DFT results

compound  space group  case  method  remark  calculated Eg [eV]  observed
Si3SnTi2V2  Pm  constrained to the Ti2V2Si3Ge lattice  r2SCAN  -  0.00  -
stannite CdCu2GeSe4  I-42m  (110)-plane biaxial strain: +1.5%, cell clamped out of plane  r2SCAN  doubtful: the gap is so narrow that the bands may be crossed or inverted  0.03  unstrained CdCu2GeSe4 (I-42m): band gap = 1.14 eV (powder, external quantum efficiency edge)